Calculated properties

MgCu4Sn-type MgNi4Y by r²SCAN → average volume per atom 13.9 Å^3/atom
Ba2Nb2O7 in No. 12, -1.5% uniaxial strain parallel to [010] by r²SCAN → average volume per atom 20.3 Å^3/atom
SiN2 in Pa-3, -1% uniaxial strain along [111] by N12 → average volume per atom 7.0 Å^3/atom
Br3Cs2IRb2 in No. 65 by BEEF-vdW → average volume per atom 50.9 Å^3/atom
Sn3S3Se2Te in P3m1 by r2SCAN+rVV10 → average volume per atom 25.6 Å^3/atom
hexagonal diamond Sn in P63/mmc, -1.5% biaxial strain in the (0001) plane by HSE06 → average volume per atom 34.3 Å^3/atom; vs expt.: unstrained Sn (I41/amd): volume 27.05 Å³/atom (diffraction)
Ag2SeSnTe2 in No. 36 by PBEsol → average volume per atom 30.5 Å^3/atom
BaRuNiO6 in P312 by PBEsol → average volume per atom 13.6 Å^3/atom
PPt3Sr in No. 99 by OFR2 → average volume per atom 18.1 Å^3/atom
pilsenite (Bi4Te3) by r²SCAN → average volume per atom 36.0 Å^3/atom; vs expt.: volume 34.22 Å³/atom (diffraction)
AlAs6BGaIn3 in No. 8 by GAM → average volume per atom 25.4 Å^3/atom
kesterite-type Cu2S4SnZn, +3% uniaxial strain parallel to [001] by SevenNet-l3i5 (machine-learned potential) → average volume per atom 20.5 Å^3/atom; vs expt.: unstrained Cu2S4SnZn (I-4): volume 20.02 Å³/atom (293 K, diffraction)
Ti3Pt2Ga in P4/mmm by r²SCAN → average volume per atom 15.3 Å^3/atom
GeMgP2 in No. 122 by PBEsol+D3(BJ) → average volume per atom 21.5 Å^3/atom
Hg4STe3 in No. 8 by HSE06 → average volume per atom 32.8 Å^3/atom
MgCdZnSe2S in P1 by r²SCAN → average volume per atom 24.7 Å^3/atom
α-PdTi by PET-MAD-S 1.6 (machine-learned potential) → average volume per atom 15.4 Å^3/atom; vs expt.: PdTi (Pm-3m): volume 16.08 Å³/atom (diffraction)
As2B4InN3 in No. 160 by HSE12 → average volume per atom 10.8 Å^3/atom
AgAlPdPt in No. 139 by r²SCAN → average volume per atom 15.1 Å^3/atom
AgCu4Hf in No. 216 by r²SCAN → average volume per atom 13.7 Å^3/atom
MoNi6Zn in No. 123 by r²SCAN → average volume per atom 11.2 Å^3/atom
BiGaO6Te in No. 149 by r²SCAN → average volume per atom 12.8 Å^3/atom
Mg2S3TeZn2 in No. 38, under an applied pressure of 3 GPa by r²SCAN → average volume per atom 22.3 Å^3/atom
Ti3NiPd2Ge3 in Amm2, +4.5% uniaxial strain along [100] by HSE06 → average volume per atom 15.0 Å^3/atom